At the r2SCAN+U+rVV10 level, Ti4F15 [P21, no. 4] shows a G of 13 GPa and a Young's modulus of elasticity of 32 GPa.
At the r2SCAN meta-GGA level, Ru4Si7 [R3, no. 146] shows a G of 47 GPa and a Young's modulus of elasticity of 130 GPa.
At the r2SCAN meta-GGA level, RhIn3O6 [Ia-3, no. 206] shows a G of 69 GPa and a Young's modulus of elasticity of 184 GPa.
At the r2SCAN meta-GGA level, Nb6AlSc4MnO24 [P-1, no. 2] shows a G of 69 GPa and a Young's modulus of elasticity of 184 GPa.
At the r2SCAN+D4 level, AsSeS [C2, no. 5] shows a G of 7 GPa and a Young's modulus of elasticity of 19 GPa.
At the r2SCAN meta-GGA level, CaIrO3 (calcium iridate) [P21/c, no. 14] shows a G of 69 GPa and a Young's modulus of elasticity of 182 GPa.
At the r2SCAN meta-GGA level, W2LaAsO9 [C2/c, no. 15] shows a G of 19 GPa and a Young's modulus of elasticity of 49 GPa.
As measured, ZrC (Fm-3m) has a shear modulus of 162 GPa and a Young's modulus of 390 GPa (293 K). According to DFT-LDA, rock-salt zirconium carbide has a G of 177 GPa and a Young's modulus of elasticity of 428 GPa.
According to r2SCAN meta-GGA, Pt5TiSi [Cmcm, no. 63] has a G of 52 GPa and a Young's modulus of elasticity of 146 GPa.
According to r2SCAN meta-GGA, Fe2Bi2Ca3O9 [Cmc21, no. 36] has a G of 16 GPa and a Young's modulus of elasticity of 41 GPa.
At the r2SCAN meta-GGA level, Ni2Gd2O7 [Fd-3m, no. 227] shows a G of 107 GPa and a Young's modulus of elasticity of 272 GPa.
According to r2SCAN meta-GGA, C15 Pt2Ca [Fd-3m, no. 227] has a G of 64 GPa and a Young's modulus of elasticity of 169 GPa.
At the r2SCAN+U level, HfCu6O8 [Fm-3m, no. 225] shows a G of 45 GPa and a Young's modulus of elasticity of 123 GPa.
At the r2SCAN meta-GGA level, TiFe [Pm-3m] shows a G of 117 GPa and a Young's modulus of elasticity of 295 GPa.
According to r2SCAN meta-GGA, Ga2PdRu [Pmma, no. 51] has a G of 61 GPa and a Young's modulus of elasticity of 166 GPa.
At the r2SCAN meta-GGA level, Ga2Os [Fddd, no. 70] shows a G of 108 GPa and a Young's modulus of elasticity of 275 GPa.